Computed values

In experiments on MnAlGe (P4/nmm), the volume is 15.15 Å³/atom (diffraction). With r2SCAN, we obtain for orthorhombic manganese aluminum germanide [#38] an average volume per atom of 16.1 A^3/atom.
With r2SCAN, we obtain for cubic LaCu4Au [#216] a reflectance at a wavelength of 450 nm of 52 %, a reflectance at a wavelength of 550 nm of 60 %, a reflectance at a wavelength of 633 nm of 47 % and a reflectance at a wavelength of 650 nm of 43 %.